First-principles data

Formula, Symmetry, Case, experiment, Method, Remark, Calculated energy band gap [eV]
Tl2Te5, #87, (110) in-plane biaxial strain of -0.8%, -, DFT (PBEsol), "doubtful: the k-points may have missed a band edge, or a crossing of bands", 0.00
KTlH4N2, #6, -, -, DFT-LDA, -, 0.74
cubic perovskite cesium lead iodide, -, under 2 GPa pressure, -, GW (G0W0 from PBE), -, 1.47
Ta2Se3S, -, sheet, -, HSE03, -, 0.00
WCo7, #123, -, -, vdW-DF-C09, -, 0.00
MgF2, Imma, started as Imma, MgF2 (P42/mnm): band gap = 12.4 eV (reflectance), HSE06@PBE, -, 8.57
ordered Cd0.5Zn0.5Se, #156, -, "Cd0.5Zn0.5Se (alloy, F-43m): band gap = 2.1 eV (experimental value quoted from Adachi's 2009 compilation)", PBE0@PBE, -, 2.34
CdZn3S2Se2, R3m, +2.4% biaxial strain in the (11-20) plane, -, DFT (PBEsol), -, 0.93
In2Al2GaAs5, #5, -, -, HSE06@PBE, -, 1.44
TaW5CN5, #156, using the TaNb5CN5 cell parameters, -, DFT-LDA, -, 0.00
RuCoSi2, #123, -, -, TPSS, -, 0.00
AgCuSn2, #51, -, -, DFT (PBE), -, 0.00
ordered Hf0.25Zr0.75O2, #1, under uniaxial strain of -1.5% in the [001] direction, -, HSE06@PBE, -, 5.60
Ti4CrMoN6, #12, under uniaxial strain of +3.6% in the [100] direction, -, HSE06 hybrid DFT, -, 0.00
Ge3In2O6, #139, -, -, AM05, -, 0.61
ordered W0.75Mo0.25, #10, under uniaxial strain of +1.5% in the [100] direction, -, DFT (PBEsol), -, 0.00
ordered Sn0.5Si0.5O2, #4, under 6 GPa pressure, -, DFT (PBE), -, 2.30
PbAs2S4, #62, -, -, DFT-LDA, -, 0.70
In2Al3N5, R-3m, -, -, DFT-LDA, -, 1.83
baddeleyite-type TiO2, P21/c, +1.5% shear strain between [001] and [010], "unstrained TiO2 (anatase, I41/amd): band gap = 3.2 eV", DFT (PBE), -, 2.35
BaCaMg4As4, #10, -, -, HSE06@PBE, -, 1.79
ordered Mg0.5Zn0.5O, #31, under uniaxial strain of -1% in the [010] direction, "Mg0.5Zn0.5O (alloy): band gap = 4.5 eV (film, metastable solid solution)", HSE06@PBE, -, 3.55
NaMgHBr2, #47, under 5 GPa pressure, -, DFT (PBEsol), -, 3.73
zirconium disulfide, #137, -, ZrS2 (P-3m1): band gap = 1.68 eV (n-type), HSE06@PBE, -, 1.91
HfSi3C4, #156, -, -, HSE06@PBE, -, 1.73
Cs3Bi, Fm-3m, at 2 GPa, Cs3Bi (phase not stated) at ambient pressure: band gap = 0.5 eV, HSE06 hybrid DFT, -, 1.12
B3 zinc oxide, -, -, band gap = 3.27 eV (zinc blende), GW (G0W0 from PBE), -, 1.67
FeCo7, #123, -1.5% axial strain along [100] at fixed cross-section, -, vdW-DF-C09, -, 0.00
low cristobalite (silica), -, under 8 GPa pressure, "SiO2 (quartz, P3121) at ambient pressure: band gap = 9.0 eV (approximate)", HSE06@PBE, -, 7.86
NbHfSTe3, #156, using the NbReSTe3 cell parameters, -, rev-vdW-DF2, -, 0.00
TaTiN2, #44, (010) in-plane biaxial strain of +1%, -, DFT (PBEsol), -, 0.00
Mn2HgS3, #156, -, -, DFT (PBE), -, 0.00